Crystal; Space group; System; experiment; Method; Remark; Result
Pb3MgO; Pm-3m; -; -; GGA-PBEsol; without LO-TO splitting; highest optical phonon frequency at Γ 125 cm-1
trigonal Al4NPAs2; P3m1; -; -; r²SCAN; doubtful: the gap is so narrow that the bands may be inverted; electron effective mass m* 0.17 mₑ
Bi2Si2O7; C2/m; +1% biaxial strain in the (001) plane; -; GW (G0W0 from HSE06); -; computed E_g 4.08 eV
Hf2Si3N5; I4/mmm; -; -; SevenNet-0 (machine-learned potential); -; ΔE_f -0.71 eV/atom
trigonal CsCaBiBr6; P-31c; -; -; r²SCAN; -; mean atomic volume 43.3 Å3/atom
tetragonal Y2AuPd3; P4mm; +0.5% uniaxial strain along [100]; -; GGA-PBEsol; doubtful; electronic density of states near the Fermi level (within about 0.2 eV) 0.436 states/eV per atom
YMn3Al3GaO12; R-3; spins 120° order; -; HISS; -; "computed lowest direct bandgap 5.481 eV; largest on-site spin moment 3.345 μ_B; energy relative to the ferromagnetically initialized state -6.443 meV per Mn atom"
tetragonal MgMnCoPt; P-42m; +2% biaxial strain in the (100) plane, other dimensions held; -; r²SCAN; -; "average nearest-neighbor distance 2.632 angstrom; smallest first-neighbour distance of manganese 2.582 angstrom; d_max from Mn to its first coordination shell 3.300 angstrom"
rhombohedral La2Rh; R-3m; -; -; N12; -; mean atomic volume 30.3 Å3/atom
orthorhombic Hf3TiN2; Amm2; +1% biaxial strain in the (001) plane, other dimensions held; -; PET-OMAD-S (machine-learned potential); -; "strain-induced change in total energy 3.812 meV per atom; average in-plane stress (σ_xx + σ_yy)/2 (tensile > 0) 4.230 GPa"
tetragonal Y2RePt3Si4; P-4m2; -; -; HSE12s; -; mean atomic volume 16.9 Å3/atom
tetragonal NbCo4Al3; P4/mmm; -; -; HSE; -; mean atomic volume 11.7 Å3/atom
TaO2; I41/a; -; TaO2 (P42/mnm): band gap 0.3 eV (film, spectroscopic ellipsometry); HSE; -; computed E_g 1.38 eV
HgIn4Sb4Se; R3m; -; -; optB88-vdW; doubtful: it includes the strain energy of another functional's geometry; ΔE_f -0.14 eV/atom
trigonal MnNiSe2O8; P-3m1; -; -; mTASK; not the ground state; largest on-site spin moment 4.736 μ_B
rhombohedral NiNa2Mn2O6; R3; -; -; r²SCAN; doubtful: it includes the strain energy of another functional's geometry; ΔE_f -1.93 eV/atom
GeSe2; I-42d; +2.4% biaxial strain in the (001) plane; -; TASK; -; hole effective mass m_h* harmonically averaged over directions 0.683 mₑ
TiSe2; P42/mnm; -; -; TASK; -; electronic density of states near the Fermi level (within about 0.2 eV) 0.087 states/eV per atom
trigonal Fe3CoPdMn; P3m1; -; -; r²SCAN; -; mean atomic volume 12.8 Å3/atom
Yb4Bi2O; I4/mmm; -; -; r²SCAN; -; ΔE_f -1.97 eV/atom
Ti5Ir; C2/m; -; -; LDA; doubtful: it includes the strain energy of another functional's geometry; ΔE_f -0.35 eV/atom
rhombohedral Sn3Te4; R-3m; -0.75% biaxial strain in the (0001) plane; -; LDA; -; computed E_g 0.00 eV
monoclinic Mg2Ge2S3Se; C2/m; on the lattice of Mg2Mn2S3Se; -; r²SCAN; -; computed E_g 0.46 eV
TaFeNi2; P4/mmm; -; -; r2SCAN+SOC; -; total magnetic moment per atom 0.23 μB per atom